Computed values

We ran r2SCAN meta-GGA on AgHF2 [R-3m] and found that its volume is 14 Å³/atom. We ran SevenNet-l3i5 (machine-learned potential) on TiTaAl2 [Pmmm] and found that its volume is 17 Å³/atom. When Ta2Cr3CN4 [P3m1] is calculated with GGA-PBE, the volume is 9 Å³/atom. We ran SevenNet-l3i5 (machine-learned potential) on Ba3TaTi2O9 [P4/mmm] (under uniaxial strain of -4.5% in the [100] direction) and found that its volume is 13 Å³/atom. We ran DFT-LDA on Pb2NbWO6 [P4/mmm] (at 8 GPa) and found that its volume is 12 Å³/atom. When B32 LiIn is calculated with PET-OMat-S (machine-learned potential), the volume is 20 Å³/atom. In the lab, it shows a volume of 19.53 Å³/atom (diffraction). When Hg6SeS2Te3 [P31m] (-1.5% biaxial strain in the (10-10) plane) is calculated with Stillinger-Weber (force field), the volume is 29 Å³/atom. When Hg2SeTe [P3m1] is calculated with GGA-PBEsol, the volume is 32 Å³/atom. When CsCl-type CsBr [Pm-3m] (at 4 GPa) is calculated with PET-OMAD-S (machine-learned potential), the volume is 32 Å³/atom. We ran MACE-MPA-0 (machine-learned potential) on CdTe and found that its volume is 37 Å³/atom. Measurements on CdTe (F-43m) find a volume of 34.01 Å³/atom (diffraction). When Ni2CuSn [Fm-3m] (-1.2% uniaxial strain along [111]) is calculated with PET-MAD-S 1.6 (machine-learned potential), the volume is 13 Å³/atom. As measured, unstrained Ni2CuSn (Fm-3m) has a volume of 13.05 Å³/atom (diffraction). We ran GFN1-xTB (tight binding) on MoTi7N8 [P2/m] and found that its volume is 9 Å³/atom. When TaAs [P6_3/mmc] is calculated with MACE-MPA-0 (machine-learned potential), the volume is 17 Å³/atom. When hieratite (K2SiF6) is calculated with r2SCAN meta-GGA, the volume is 14 Å³/atom. Experimentally, it has a volume of 14.47 Å³/atom (diffraction). When Cd3ZnS2Se2 [Cm] is calculated with Stillinger-Weber (force field), the volume is 25 Å³/atom. When Ge2Sc2Te5 [P-3m1] is calculated with r2SCAN+rVV10, the volume is 28 Å³/atom. When SnGe3 [P-3m1] (+0.8% isotropic strain within the (0001) plane) is calculated with DFT-LDA, the volume is 25 Å³/atom. We ran RPBE on Sc2PBr [P4/mmm] (at 4 GPa) and found that its volume is 19 Å³/atom. When Sr3SnTi2O9 [Cmmm] is calculated with GGA-PBEsol, the volume is 12 Å³/atom. When C5SiN8 [R-3m] is calculated with MACE-MPA-0+D3(BJ) (machine-learned potential), the volume is 7 Å³/atom. When SnCd3S4 [P4/mmm] is calculated with rev-vdW-DF2, the volume is 21 Å³/atom. We ran DFT-LDA on BaZnOS [Cmcm] (under uniaxial strain of -1% in the [100] direction) and found that its volume is 18 Å³/atom. Experiment gives unstrained BaZnOS (Cmcm) a volume of 19.47 Å³/atom (240 K, diffraction). When InAl2Bi3 [P3m1] is calculated with LAK, the volume is 37 Å³/atom. We ran DFT-LDA on cubic perovskite CsHgCl3 and found that its volume is 28 Å³/atom. When it is measured, the volume is 32.20 Å³/atom (diffraction).